SnCdSe2 (space group P4/mmm) (-2.4% uniaxial strain along [001]) was studied in PET-OMAD-S (machine-learned potential), where its volume equals 23.8 Å³ per atom.
FNSn (space group F-43m) was studied in vdW-DF-C09, where its volume equals 12.4 Å³ per atom.
Within DFT-PBE, RbFeF3 (space group Pm-3m) (remark: not the ground state) is found to have a volume of 14.9 Å³ per atom.
ordered Cu₃Sn₀.₅Si₀.₅ (space group Pmm2) (+2.4% uniaxial strain parallel to [010]) was studied in PET-OMAD-S (machine-learned potential), where its volume equals 12.8 Å³ per atom.
Bi₂Co₃Te₂ (space group C2/m) was studied in MACE-MPA-0 (machine-learned potential), where its volume equals 22.9 Å³ per atom.
NaBrF6 (space group R-3) was studied in vdW-DF-C09, where its volume equals 12.9 Å³ per atom.
Within DFT-r2SCAN, C₅Mo₂TaW₂ (space group P3m1) (at 1.5 GPa) is found to have a volume of 10.5 Å³ per atom.
GeSiC2 (space group P-6m2) (-0.5% uniaxial strain along [0001]) was studied in PET-OMAD-S+D3(BJ) (machine-learned potential), where its volume equals 14.0 Å³ per atom.
stephanite (Ag₅S₄Sb) (biaxial ε_∥ = -2%, (010) plane) was studied in PET-OMAD-S (machine-learned potential), where its volume equals 19.7 Å³ per atom. When unstrained Ag5S4Sb (Cmc21) is measured, the volume is 20.80 Å³/atom (diffraction).
Pt₃SiSnZn₃ (space group Amm2) was studied in DFT-PBE, where its volume equals 16.0 Å³ per atom.
CuGa₈Y₂ (space group P4/mmm) (+1% uniaxial strain parallel to [100]) was studied in DFT-r2SCAN, where its volume equals 18.4 Å³ per atom.
Cd4P6ICl (space group C2) (+1.6% biaxial strain in the (010) plane) was studied in DFT-r2SCAN, where its volume equals 23.9 Å³ per atom.